* LuRu3B2 (space group P6/mmm), -3% biaxial strain in the (0001) plane: rSCAN density of electronic states g(E) within roughly 0.2 eV on either side of the Fermi level 0.578 states/eV per atom
* Br1 Cl1 Ge4 P2, nanosheet, uniaxially strained in-plane by +6%, normal to a shortest lattice vector, remaining dimensions unchanged: DFT-LDA conduction-band effective mass 0.48 m0
* trigonal As3 Ga1 In2 (space group P3m1), +4.5% biaxial strain in (0001), no Poisson relaxation: PET-OMat-S+D3(BJ) (machine-learned potential) lowest zone-center optical phonon frequency (negative if imaginary) 41.01 cm⁻¹
* orthorhombic Cd2 Mg2 Se1 Te3 (space group Amm2): GGA-PBE computed band gap 1.12 eV
* monoclinic Be3 Mg3 S8 Zn2 (space group C2/m), 4 GPa: WC harmonic mean of the directional hole effective masses 0.589 m0
* trigonal Cr1 N2 Ta1 (space group P-3m1): r²SCAN (remark: doubtful) atomic volume 10.1 Å³ per atom
* NiAs-type SnCu, +1% uniaxial deformation along [0001]: DFT-LDA atomic volume 18.0 Å³ per atom [observed: unstrained SnCu (P63/mmc): volume = 19.33 Å³/atom (diffraction)]
* monoclinic zirconium(IV) silicate (space group P21/c): r²SCAN (remark: doubtful) harmonic mean of the directional hole effective masses 2.249 m0
* orthorhombic N5 Sc4 Y1 (space group Immm), -1.5% isotropic strain within the (001) plane: GGA-PBE atomic volume 11.9 Å³ per atom
* Pb2ZrSnO6 (space group P4/mmm): HSE06@PBE computed smallest direct gap 3.606 eV
* orthorhombic Mn1 Ti1 V1 (space group Imma): MACE-MPA-0 (machine-learned potential) E_f -0.26 eV per atom
* hexagonal boron monophosphide (space group P-6m2), +1% isotropic strain within the (0001) plane: rev-vdW-DF2 a 3.242 Å, c lattice constant 7.161 Å, ρ 2.129 g/cm3, average distance from each atom to its closest neighbor 1.872 Å, minimum distance from B to its nearest neighbors 1.872 Å, distance from boron to the furthest atom in its first coordination sphere 1.872 Å [observed: unstrained BP (F-43m): density = 2.9 g/cm³]
* Hf2ZrS5Se, sheet: GGA-PBE ionization potential 6.13 eV
* CuPt-ordered In2PAs, -1.5% isotropic strain within the (0001) plane: GGA-PBE εzz (z normal to the (0001) plane) 0.859 %
* monoclinic Lu1 O7 Si2 Y1 (space group C2/m), -1.5% isotropic strain within the (100) plane: GGA-PBEsol computed band gap 4.83 eV
* orthorhombic Ba3 O7 Pb2 (space group Fmmm), at the lattice parameters of Ba3Ti2O7: r²SCAN conduction-band effective mass 0.34 m0
* tetragonal barium metatitanate (space group P4mm), +2% uniaxial deformation along [100]: SevenNet-l3i5 (machine-learned potential) total energy per atom referenced to zero strain 2.855 meV atom⁻¹, σ_uniaxial (tensile > 0) 3.379 GPa
* trigonal Mo1 Nb1 Se3 Te1 (space group P3m1), -0.8% isotropic strain within the (0001) plane: PBE+D3(BJ) atomic volume 21.2 Å³ per atom
* tetragonal Pb1 S1 Se1 Sn1 (space group P4/mmm), -1% uniaxial deformation along [110]: LAK total energy per atom referenced to zero strain 1.026 meV atom⁻¹, σ_uniaxial (tensile > 0) -1.159 GPa
* Co2AlPb2 (space group P-3m1), -1% biaxial strain in the (0001) plane: EAM (force field) atomic volume 21.7 Å³ per atom
* cubic Hf1 O6 Sr2 Ti1 (space group Fm-3m): GGA-PBE conduction-band effective mass 0.65 m0
* orthorhombic Cr1 H1 O2 (space group Pmn21): PBE+U (remark: not the ground state) magnetization M 0.75 μB per atom
* tetragonal Al1 As5 In4 (space group I-4), at the lattice parameters of In4AlP5: PW91 computed smallest direct gap 0.566 eV
* Zr4As5P3 (space group Pm): PET-OMAD-S (machine-learned potential) E_f -0.97 eV per atom
* Sc3GaN4 (space group P3m1), on the lattice of In3GaN4: GGA-PBE computed band gap 2.05 eV
* Ta4CN3 (space group Cmmm): GGA-PBEsol E_f -0.99 eV per atom
* tetragonal Ge5 Sn1 (space group I-4m2): GFN1-xTB (tight binding) atomic volume 25.5 Å³ per atom
* AgNiSn (space group I4/mmm): GGA-PBE density of electronic states g(E) within roughly 0.2 eV on either side of the Fermi level 0.402 states/eV per atom
* orthorhombic Cd1 Pb1 Pt1 (space group Imma): PET-OMat-S (machine-learned potential) atomic volume 22.6 Å³ per atom
* B2NSb (space group Amm2): PBE+D3(BJ) (remark: doubtful) density of electronic states g(E) within roughly 0.4 eV on either side of the Fermi level 0.279 states/eV per atom
* orthorhombic GeS (space group Pnma), +3% biaxial strain in the (100) plane: rev-vdW-DF2 computed band gap 1.32 eV [observed: unstrained GeS (orthorhombic, Pnma): band gap = 1.65 eV (direct)]
* cubic Ag3 Cl4 Li1 (space group P-43m), -1% isotropic strain within the (001) plane: GFN1-xTB (tight binding) computed band gap 3.05 eV